Calculated properties

- ordered Zr0.8Ti0.2O2 (#71): r2SCAN+D3(BJ)-ATM mean atomic volume 10.6 Å3/atom
- AgCrS2 (#160): LDA total magnetic moment per atom 0.74 Bohr magnetons per atom
- BaReO3 (#221), ε_biax = +1% in the (111) plane: MACE-MPA-0 (machine-learned potential) mean atomic volume 13.6 Å3/atom
- AlNbO4 (#60), ε_biax = -2.4% in the (001) plane: r²SCAN unit cell dimension a 4.371 Å, b-axis length 11.03 Å, c-axis length 4.859 Å, volumetric mass density 5.215 g/cm³, average nearest-neighbor distance 1.875 Å, shortest Nb–neighbor distance in the first coordination shell 1.896 Å
- Y3ScO6 (#156): GGA-PBEsol orientationally averaged effective hole mass (harmonic average) 0.952 m0
- CdSnCl4 (#12): rev-vdW-DF2 computed energy gap 2.78 eV
- alpha-Ga2O3, +2% [0001] uniaxial strain, lateral dimensions fixed: HSE06@PBE computed minimum direct band gap 4.340 eV [experimental value: unstrained Ga2O3 (α (corundum), R-3c): smallest direct gap 5.3 eV]
- GeSb2Se2Te2, 2D sheet, biaxially strained in plane by -0.75%: GGA-PBEsol (remark: doubtful) effective mass of electrons 0.13 m0
- ordered ZrGe0.5Si0.5O4 (#82), ε_biax = +1% in the (100) plane: PET-OMat-S+D3(BJ) (machine-learned potential) mean atomic volume 10.4 Å3/atom
- Co3Ag3Al2 (Fmmm): EAM (force field) compression modulus 144 GPa
- GaAlNBi (Pmm2): LDA (remark: doubtful: it includes the strain energy of another functional's geometry) formation energy per atom -0.20 eV atom⁻¹
- 4H-SiC (#186), ε_biax = +1.5% in the (0001) plane: HSE06@PBE computed energy gap 3.13 eV [experimental value: unstrained SiC (4H polytype, P63mc): band gap 3.26 eV]